Task: estimate the MACE-MPA-0 (machine-learned potential) result for ordered AgAl0.5Ga0.5O2 (space group No. 12).
Answer: shear modulus (Hill average) 61.72 GPa, Young's modulus (Hill average) 162.5 GPa, elastic constant C11 241.5 GPa, elastic constant C12 86.47 GPa, elastic constant C13 67.08 GPa and elastic constant C33 439.3 GPa

Q: What does r²SCAN give for CaTa2O6 (space group No. 12)?
A: The calculated smallest direct gap is 4.691 eV.

Q: What does SG4 give for BaO (space group No. 186)?
A: The calculated smallest direct gap is 2.531 eV.
Experimentally, BaO (NaCl type, Fm-3m) has a smallest direct gap of 3.98 eV (single crystal, 2 K, direct gap at X point).

Task: estimate the rVV10 result for C9Cl5N (space group No. 2).
Answer: hole mass (harmonic mean over directions) 2.219 m_e, shear modulus (Hill average) 6.30 GPa, Young's modulus (Hill average) 16.51 GPa and Poisson's ratio (Hill average) 0.311

Q: What does HSE06 give for Ni2SiO4 (space group Fd-3m)?
A: The largest spin moment on one atom is 1.713 μB.
Measurements on Ni2SiO4 (Pnma) find an ordered moment of 2.03 μB (for Ni, 2 K, neutron powder diffraction).

Task: estimate the HSE06 result for GdNbO4 (space group No. 88) ((001)-plane biaxial strain: -1.2%).
Answer: net moment 1.2 μB per atom

Task: estimate the PET-OMAD-S (machine-learned potential) result for Au2PBi (space group I-42d) (remark: without LO-TO splitting).
Answer: top optical phonon 423 cm⁻¹

Q: What does r2SCAN+D3(BJ) give for 1T''-VTe2 (space group C2/m) (+1.8% shear strain between [100] and [010])?
A: The calculated band gap is 0.0 eV.

Task: estimate the r²SCAN result for CaCu6Si2 (space group No. 123).
Answer: bulk modulus 119 GPa

Task: estimate the r²SCAN result for Sr2Ca2Bi2Se (space group I4/mmm).
Answer: calculated band gap 0.9 eV

Q: What does LDA give for BiTe2I4 (space group No. 2)?
A: The volume is 40 Å³ per atom.

Q: What does GGA-PBEsol give for Ag3Au3O4 (space group No. 166)?
A: The volume is 16 Å³ per atom.

Task: estimate the HSE06 result for ZnH12TeO9 (space group No. 146) (under 3 GPa).
Answer: calculated smallest direct gap 5.916 eV

Task: estimate the r2SCAN+SOC result for ZrFe2Sn (space group No. 225) (in the ZrRu2Sn lattice).
Answer: density of states within about 0.2 eV of the Fermi level 1.253 states/eV per atom, largest spin moment on one atom 2.660 μB and largest orbital moment on one atom, in size 0.114 μB

Q: What does GGA-PBEsol give for D03 Fe3Al ((111)-plane biaxial strain: +2%)?
A: The net moment is 1.5 μB per atom.
Experimentally, unstrained Fe3Al (Fm-3m) has a saturation moment per atom of 1.3 μB.

Task: estimate the EAM (force field) result for CoPdNi3 (space group No. 44).
Answer: volume 12 Å³ per atom

Q: What does r²SCAN give for Zr2NiS4 (space group Cm) (-1.5% uniaxial strain along [010])?
A: The energy relative to the unstrained cell is 2.222 meV/atom and the uniaxial stress, positive in tension is -2.381 GPa.

Task: estimate the r²SCAN result for Cu6Si (space group No. 166).
Answer: bulk modulus 164 GPa

Task: estimate the rVV10 result for Hf2SnV2Se10 (space group No. 164).
Answer: density 6.235 g/cm³, mean distance to the nearest neighbour 2.656 Å, lattice constant a 3.724 Å, lattice constant c 30.32 Å and mean distance from the Sn site to its 6 nearest neighbours 2.727 Å

Task: estimate the MACE-MPA-0 (machine-learned potential) result for Ta3WAs4 (space group Cm).
Answer: shear modulus (Hill average) 77.58 GPa, Young's modulus (Hill average) 203.5 GPa, highest zone-centre vibration of the computed cell 198.4 cm⁻¹, energy relative to the Cc order -0.172 meV/atom, Poisson's ratio (Hill average) 0.312 and longitudinal speed of sound in a polycrystal 4.779 km/s

Task: estimate the HSE06 result for MgHg2Zn3Te6 (space group Pmm2) (at 3 GPa).
Answer: calculated smallest direct gap 1.544 eV and hole mass (harmonic mean over directions) 0.238 m_e

Task: estimate the HSE06+D3 result for alpha-O (space group C2/m).
Answer: lattice constant a 6.052 Å, lattice constant b 3.431 Å, lattice constant c 4.318 Å, density 1.407 g/cm³, mean distance to the nearest neighbour 1.209 Å and β of the conventional cell 122.6 °
As measured, O (C2/m) has a density of 1538 kg/m³ (α).

Task: estimate the LDA result for ordered Cd0.5Zn0.5SnO2 (space group No. 65).
Answer: volume 14 Å³ per atom

Q: What does MACE-MPA-0 (machine-learned potential) give for KNaPuCl6 (space group No. 8) ((001)-plane biaxial strain: +2%)?
A: The energy relative to the unstrained cell is 0.866 meV/atom and the mean in-plane stress, positive in tension is 0.203 GPa.